Calculated properties

compound & symmetry & system & functional & remark & result & measured \\
\hline
LiGaMo2O8 & #2 & - & GGA-PBEsol & - & heat of formation -2.03 eV atom⁻¹ & - \\
KCr3O4 & Pmmm & - & r2SCAN+U & - & net magnetic moment μ 0.00 μB/atom & - \\
Na2PO3 & #12 & - & r²SCAN & - & crystallographic density Dx 2.65 g/cm³; E_hull (compound itself excluded from the hull) 33 meV per atom; cohesive energy (E_coh) 4.63 eV atom⁻¹ & - \\
SrEr2O4 & #62 & - & HSE06 & 4f levels left out & calculated bandgap energy 5.35 eV & - \\
YFe4As2 & #58 & - & r²SCAN & - & heat of formation -0.46 eV atom⁻¹ & - \\
Ag2FeSnSe4 & #31 & - & r2SCAN+rVV10 & - & heat of formation -0.28 eV atom⁻¹ & Ag2FeSnSe4 (phase not stated): formation enthalpy -252.4 kJ/mol (298 K, EMF of galvanic cells) \\
LiCoF4 & Pnc2 & transition: Néel & r2SCAN+U fit to orders, Monte Carlo & - & Néel temperature TN from a fit to the energies of magnetic orderings 103 K & LiCoF4 (P21/c): Néel temperature 150 K (by neutron diffraction, on a powder) \\
BaO & #63 & - & GGA-PBE & - & heat of formation -2.42 eV atom⁻¹ & BaO (NaCl type, Fm-3m): formation enthalpy -553.5 kJ/mol (298 K) \\
Mn2CrHf2N5 & #160 & - & r2SCAN+rVV10 & - & calculated bandgap energy 1.18 eV & - \\
YCl3 & #148 & - & r²SCAN & - & high-frequency dielectric constant ε∞ (r2SCAN) 2.77 & - \\
KBiClF6 & Cm & start: HSE06 & GW (G0W0 from HSE06) & - & calculated bandgap energy 6.07 eV & - \\
Hf2WOs3 & #194 & - & GGA-PBE & - & crystallographic density Dx 17.87 g/cm³; cohesive energy (E_coh) 8.11 eV atom⁻¹; N(EF) 1.01 per eV per atom & - \\
Hf2TiB4 & #71 & - & r²SCAN & - & net magnetic moment μ 0.00 μB/atom & - \\
Co2FeSe4 & #12 & - & r²SCAN & - & maximum magnetic moment on an individual atom 3.17 μ_B; magnetic polarization J 0.00 T; Fermi-level spin polarization magnitude 0.0 % & - \\
Y2CBr2 & #166 & - & r2SCAN+rVV10 & - & crystallographic density Dx 4.92 g/cm³; E_hull (compound itself excluded from the hull) -38 meV per atom; cohesive energy (E_coh) 5.43 eV atom⁻¹ & - \\
ordered K0.5Li0.5F & #122 & - & r2SCAN+rVV10 & - & volume per atom 13.5 A^3/atom & - \\